Relaxed structures from a DFT study of H on Te's site in ZnTe (F-43m)

They can include metastable forms and reference structures, such as a clean host or a free molecule. Learned potentials proposed many of the starting structures, and made any amorphous part.

A periodic cell (HTe26Zn27, charge -1), relaxed in r2SCAN+rVV10 with forces of up to 0.26 eV/Å left:
54
Lattice="9.1221 0 -9.1221 0 9.1221 -9.1221 9.1221 9.1221 0" pbc="T T T"
Zn 15.189 15.174 -18.187
Te 13.582 13.578 -16.884
Te 16.813 16.792 -16.807
Zn 10.713 10.597 -16.552
Zn 15.217 12.338 -15.308
Zn 12.344 15.217 -15.314
Zn 12.171 9.308 -15.113
Zn 9.169 12.259 -15.02
Te 10.74 7.607 -13.658
Te 7.669 10.627 -13.661
Te 13.77 10.745 -13.694
Te 10.778 13.753 -13.67
Te 16.786 13.756 -13.735
Te 13.758 16.765 -13.721
Zn 9.219 3.192 -12.162
Zn 6.163 6.149 -12.192
Zn 3.183 9.219 -12.163
Zn 12.136 5.986 -12.076
Zn 9.205 9.106 -12.13
Zn 6.059 12.12 -12.088
Zn 12.257 12.211 -12.124
Te 16.643 10.706 -10.845
Te 13.721 7.586 -10.671
Te 7.639 13.707 -10.664
Te 10.7 16.783 -10.685
Te 7.668 7.605 -10.611
Te 10.709 10.675 -10.642
Te 13.749 13.773 -10.619
Te 10.788 4.409 -10.502
Te 4.502 10.726 -10.526
Zn 6.141 3.055 -9.157
Zn 9.269 6.048 -9.206
Zn 6.104 9.197 -9.188
Zn 3.083 6.179 -9.102
Zn 12.221 9.123 -9.138
Zn 9.161 12.207 -9.131
H 9.792 1.409 -8.771
Te 7.722 4.515 -7.622
Te 10.694 7.616 -7.609
Te 4.577 7.705 -7.569
Te 7.639 10.684 -7.615
Te 13.732 10.669 -7.627
Te 10.7 13.722 -7.619
Zn 6.155 0.032 -6.133
Zn 3.093 3.079 -6.08
Zn 6.118 6.093 -6.121
Zn 0.073 6.169 -6.107
Zn 9.191 9.191 -6.108
Te 4.627 4.569 -4.559
Te 7.657 7.608 -4.618
Te 10.696 10.68 -4.563
Zn 6.054 9.091 -3.135
Zn 9.163 6.123 -3.046
Zn 9.034 9.201 -0.25

A periodic cell (HTe26Zn27, charge -1), relaxed in r2SCAN+rVV10 with forces of up to 0.36 eV/Å left:
54
Lattice="9.1221 0 -9.1221 0 9.1221 -9.1221 9.1221 9.1221 0" pbc="T T T"
Te 13.516 13.495 -16.896
Te 16.689 16.705 -16.855
Zn 10.497 10.48 -16.783
H 11.663 10.599 -15.671
Zn 15.191 12.312 -15.315
Zn 12.376 9.223 -15.07
Te 10.706 7.644 -13.767
Te 7.583 10.598 -13.769
Te 10.687 13.653 -13.784
Te 16.761 13.749 -13.761
Te 13.655 16.725 -13.772
Te 13.897 10.701 -13.59
Zn 15.222 15.26 -12.257
Zn 9.197 3.198 -12.188
Zn 12.101 6.032 -12.151
Zn 9.17 9.134 -12.23
Zn 12.209 12.167 -12.207
Te 7.618 7.634 -10.721
Te 13.701 7.563 -10.69
Te 10.662 10.658 -10.699
Te 16.736 10.718 -10.729
Te 7.59 13.673 -10.729
Te 13.665 13.768 -10.698
Te 10.603 16.803 -10.697
Te 10.767 4.45 -10.559
Te 4.447 10.723 -10.601
Zn 9.223 6.096 -9.306
Zn 6.074 9.223 -9.268
Zn 3.006 6.184 -9.176
Zn 12.177 9.106 -9.19
Zn 9.115 12.194 -9.184
Zn 15.167 12.183 -9.219
Zn 9.081 0.176 -9.139
Zn 5.984 15.079 -9.101
Te 7.575 4.628 -7.746
Te 10.641 7.61 -7.66
Te 4.553 7.699 -7.659
Te 7.597 10.674 -7.662
Te 13.667 10.666 -7.677
Te 10.65 13.718 -7.673
Zn 12.26 6.041 -6.251
Zn 0.008 6.165 -6.169
Zn 15.177 9.089 -6.201
Zn 9.149 9.189 -6.15
Zn 6.057 6.141 -6.136
Zn 12.16 12.203 -6.127
Zn 8.886 3.238 -6.019
Te 4.576 4.577 -4.613
Te 7.648 7.599 -4.631
Te 10.651 10.678 -4.6
Zn 3.109 0.064 -3.069
Zn 9.157 6.082 -3.087
Zn 6.012 2.977 -3.042
Zn 6.178 9.068 -3.006

A periodic cell (HTe26Zn27, charge -3), relaxed in r2SCAN+rVV10 with forces of up to 0.23 eV/Å left:
54
Lattice="9.1221 0 -9.1221 0 9.1221 -9.1221 9.1221 9.1221 0" pbc="T T T"
Zn 15.18 15.257 -18.156
Te 13.56 13.66 -16.854
Te 16.869 16.774 -16.736
Zn 10.655 11.02 -16.605
Zn 15.067 12.235 -15.287
Zn 12.301 15.272 -15.25
Zn 6.264 9.221 -15.207
Zn 9.101 6.063 -15.143
Te 13.464 10.586 -13.943
Te 10.701 7.544 -13.685
Te 7.766 10.8 -13.728
Te 16.713 13.592 -13.709
Te 13.813 16.81 -13.723
Te 10.707 13.948 -13.567
Zn 15.064 9.346 -12.294
Zn 12.19 12.186 -12.285
Zn 6.153 6.092 -12.213
Zn 9.191 9.15 -12.241
Zn 3.217 9.217 -12.129
Zn 6.104 12.099 -12.099
Zn 9.107 3.065 -12.038
Zn 12.073 5.994 -12.035
Te 7.684 7.617 -10.699
Te 13.699 7.625 -10.689
Te 16.727 10.497 -10.7
Te 10.687 10.685 -10.667
Te 13.781 13.615 -10.709
Te 7.614 13.744 -10.619
Te 10.798 16.759 -10.619
Te 10.728 4.393 -10.482
Te 4.53 10.748 -10.504
Zn 6.239 2.986 -9.195
Zn 3.185 6.038 -9.18
Zn 9.201 6.048 -9.192
Zn 6.121 9.152 -9.22
Zn 12.213 9.144 -9.137
Zn 9.157 12.213 -9.123
H 9.628 1.459 -8.788
Zn 0.808 8.964 -8.535
Te 4.651 7.585 -7.651
Te 7.615 4.615 -7.615
Te 10.661 7.639 -7.614
Te 7.615 10.673 -7.619
Te 13.753 10.664 -7.609
Te 10.709 13.707 -7.6
Zn 2.664 9.066 -6.57
Zn 3.103 3.059 -6.055
Zn 9.419 3.327 -6.138
Zn 6.103 6.099 -6.076
Zn 9.159 9.183 -6.077
Te 7.577 7.681 -4.565
Te 4.601 4.573 -4.508
Te 10.693 10.662 -4.527
Zn 9.099 6.263 -2.944

A periodic cell (HTe26Zn27, charge -3), relaxed in r2SCAN+rVV10 with forces of up to 0.27 eV/Å left:
54
Lattice="9.1221 0 -9.1221 0 9.1221 -9.1221 9.1221 9.1221 0" pbc="T T T"
Zn 15.167 15.205 -18.131
Te 13.548 13.616 -16.837
Te 16.813 16.773 -16.749
Zn 10.653 10.693 -16.548
Zn 15.105 12.247 -15.271
Zn 9.152 6.121 -15.174
Zn 6.253 9.237 -15.182
Zn 12.318 15.257 -15.237
Te 13.571 10.598 -13.854
Te 7.795 10.805 -13.763
Te 10.739 7.555 -13.669
Te 16.745 13.648 -13.726
Te 13.81 16.809 -13.714
Te 10.731 13.907 -13.583
Zn 9.187 9.164 -12.26
Zn 15.1 9.227 -12.271
Zn 12.216 12.188 -12.259
Zn 6.165 6.111 -12.201
Zn 9.152 3.117 -12.072
Zn 3.216 9.226 -12.138
Zn 6.132 12.054 -12.116
Zn 12.076 5.974 -12.033
Te 7.701 7.629 -10.697
Te 13.7 7.598 -10.664
Te 16.703 10.56 -10.736
Te 10.696 10.68 -10.668
Te 13.763 13.665 -10.689
Te 7.616 13.728 -10.626
Te 10.763 16.784 -10.643
Te 10.745 4.386 -10.459
Te 4.539 10.739 -10.51
Zn 6.217 3.043 -9.166
Zn 3.153 6.1 -9.151
Zn 9.203 6.054 -9.194
Zn 6.132 9.157 -9.216
Zn 12.215 9.148 -9.131
Zn 9.162 12.209 -9.129
Zn 0.253 9.176 -9.037
H 9.544 1.617 -8.638
Te 7.646 4.613 -7.608
Te 4.69 7.575 -7.637
Te 10.677 7.631 -7.607
Te 7.627 10.674 -7.612
Te 13.759 10.673 -7.615
Te 10.712 13.713 -7.606
Zn 2.846 9.073 -6.442
Zn 9.589 3.295 -6.297
Zn 3.11 3.067 -6.061
Zn 6.117 6.061 -6.072
Zn 9.167 9.176 -6.08
Te 7.609 7.641 -4.569
Te 4.611 4.553 -4.499
Te 10.693 10.671 -4.537
Zn 9.138 6.208 -2.962
